Calculated properties

1. LaPb₂NbO₆ (Amm2), +0.75% biaxial strain in the (001) plane: DFT (PBE) atomic volume 18.8 A^3/atom
2. Al₃As₂Sb (I4̄m2), -0.75% uniaxial strain along [001]: r2SCAN meta-GGA atomic volume 24.9 A^3/atom
3. TaNb2C3 (P2/m): DFT (PBEsol) atomic volume 11.0 A^3/atom
4. TaNbN₂ (P6̄): PET-MAD-S 1.6 (machine-learned potential) atomic volume 10.8 A^3/atom
5. WMoAl₁₀ (P312), -1% uniaxial strain along [11-20]: DFT (PBEsol) atomic volume 15.1 A^3/atom
6. Ag₃CdNiSe₄ (P4̄3m): PET-OMat-S (machine-learned potential) atomic volume 25.3 A^3/atom
7. 211 MAX phase V₂AlC, +1% uniaxial strain along [0001]: r2SCAN meta-GGA atomic volume 11.9 A^3/atom
8. Ag₉In₂Ga (P2/m): DFT (PBEsol) atomic volume 17.3 A^3/atom
9. BaLaCo₂O₆ (P4/mmm), -1% biaxial strain in the (001) plane: MACE-MPA-0 (machine-learned potential) atomic volume 12.2 A^3/atom
10. MnFeNi (I4mm): PET-OMat-S (machine-learned potential) atomic volume 11.3 A^3/atom
11. InTe (R3m): PBE+D3(BJ) atomic volume 35.2 A^3/atom [experiment: InTe (Fm-3m): volume = 29.22 Å³/atom (diffraction)]
12. ZrSnS₄ (P2/m), -1% uniaxial strain along [001]: PET-OMAD-S+D3(BJ) (machine-learned potential) atomic volume 20.8 A^3/atom
13. Cs₂Cu₂Br₃Cl₃ (Fmm2): DFT (PBEsol) atomic volume 27.5 A^3/atom
14. GaP (P6₃/mmc), at 1.5 GPa: DFT-LDA atomic volume 21.4 A^3/atom [experiment: GaP (F-43m) at ambient pressure: volume = 20.24 Å³/atom (diffraction)]
15. In4Ga2P3As3 (Cm), +1% uniaxial strain along [001]: r2SCAN meta-GGA atomic volume 25.2 A^3/atom
16. HfSnS₄ (Imma): DFT (PBEsol) atomic volume 22.8 A^3/atom